Calculated properties

Crystal; Space group; Case; Method; Volume [Å³/atom]; expt.
HgTe (mercury telluride); F-43m, No. 216; -; r2SCAN+rVV10; 34.7; volume 33.85 Å³/atom (diffraction)
CaAl4O7; C2/c; -; DFT-r2SCAN; 12.4; volume 12.42 Å³/atom (295 K, diffraction)
Hf0.75Nb0.25O2; P2_1/c, No. 14; chemically disordered alloy; DFT-r2SCAN; 11.4; -
Co4B6O13; I-43m; -; r2SCAN+U; 9.1; volume 9.11 Å³/atom (diffraction)
Sc8C3N; R-3m, No. 166; -; DFT-r2SCAN; 17.2; -
LaLu0.75Rh0.25O3; Pnma; random alloy; DFT-r2SCAN; 14.1; -
YTi0.25Al0.75O3; Pnma, No. 62; chemically disordered alloy; r2SCAN+U; 10.6; -
AuAlGa; Fm-3m, No. 225; chemically disordered alloy; DFT-r2SCAN; 18.3; -